First-principles data

CuIn$_{12}$V$_{3}$O$_{28}$ (P1); r2SCAN; formation enthalpy -1.82 eV atom⁻¹
Ru$_{16}$AuSi$_{15}$ (Fm$\bar{3}$m); r2SCAN; elastic shear modulus 99 GPa; elastic modulus 264 GPa
ramsdellite TiO2 (Pnma); r2SCAN+rVV10; volume per atom 11.1 A^3/atom [experiment: volume 11.43 Å³/atom (diffraction)]
Cu2InO4 (I41/a); r2SCAN+U; calculated band gap 0.57 eV
CaMgS$_{2}$ (R$\bar{3}$m); an estimate of Ce³⁺'s light (PBEsol ΔSCF and a learned potential's force constants, scaled to measurement); estimated Ce³⁺ 5d→4f emission energy 2.60 eV
Y$_{6}$Ir$_{2}$O (C2/m); r2SCAN; formation enthalpy -1.18 eV atom⁻¹
V$_{2}$Cu$_{3}$Sb$_{4}$ (P6$_{3}$/mmc); r2SCAN; largest atom-resolved magnetic moment 1.38 μB; J$_{s}$ 0.00 T; abs((N_↑ − N_↓)/(N_↑ + N_↓)) at E$_{F}$ 0.00 %; magnetic energy difference ΔE = E$_{other}$ − E$_{FM}$ (lowest-energy other order) -56 meV per magnetic atom
TaNb5C4 (C2/m), (11-1) surface; r2SCAN+rVV10; surface energy γ 2.95 J m⁻²
Pb15YbSe16 (Im-3m), no spin; r2SCAN+rVV10; crystal density 8.21 g/cm³; energy of cohesion 3.64 eV atom⁻¹; density of states at the Fermi energy 0.154 per eV per atom
HfSiO4 (I41/amd); r2SCAN; crystal density 6.95 g/cm³; energy relative to the most stable decomposition products -40 meV per atom; energy of cohesion 7.18 eV atom⁻¹ [experiment: density 6.97 g/cm³ (hafnon (zircon type))]
Sr$_{3}$Se$_{2}$O$_{9}$ (P6$_{3}$/mmc); r2SCAN; crystal density 5.36 g/cm³; energy relative to the most stable decomposition products 136 meV per atom; energy of cohesion 4.44 eV atom⁻¹
Be$_{2}$SnGeAs$_{4}$ (I$\bar{4}$), vanadium on the tin site; r2SCAN, against HSE06's band edges; E$_{A}$ − E$_{V}$ 0.19 eV; deepest defect level measured from the nearest band edge 0.19 eV
ScFe$_{2}$SiC (Cmcm); r2SCAN; volume per atom 12.4 A^3/atom
Rb$_{2}$ZnO$_{2}$ (Ibam); r2SCAN+rVV10; calculated minimum direct energy gap 2.66 eV
ZrZn$_{2}$Ga (P4/mmm), (112) surface plane; r2SCAN; surface energy γ 1.74 J m⁻²
Sn(SeO$_{3}$)$_{2}$ (Pa$\bar{3}$), no spin; r2SCAN; volume per atom 15.4 A^3/atom
Ba$_{8}$Nb$_{7}$ReO$_{28}$ (Cm); r2SCAN; volume per atom 20.1 A^3/atom
CuIn3Sb2Te2 (Cmm2); r2SCAN+rVV10; crystal density 5.81 g/cm³; energy relative to the most stable decomposition products 26 meV per atom; energy of cohesion 3.08 eV atom⁻¹
BaMo(PO4)2 (P-1); r2SCAN+U; crystal density 4.12 g/cm³; energy relative to the most stable decomposition products -21 meV per atom
rhombohedral PdAl, (11$\bar{2}$0) surface plane; RPBE; RPBE adsorption energy of H -0.037 eV; CO adsorption energy (RPBE) -0.83 eV; ΔE(*H) − ΔE(*CO) (GGA-RPBE) 0.79 eV
Zr$_{5}$CuIn$_{3}$ (P$\bar{6}$2m); r2SCAN; magnetization M 0.00 μB per atom
epsilon-Ag$_{3}$Sn (Pmmn), (001) surface plane; PBEsol; WF 4.40 eV
SrNiAl4 (Pmma); r2SCAN; elastic shear modulus 50 GPa; elastic modulus 117 GPa
Fe$_{4}$GeAs$_{3}$ (Pm), (101) surface plane; r2SCAN; surface energy γ 1.01 J m⁻²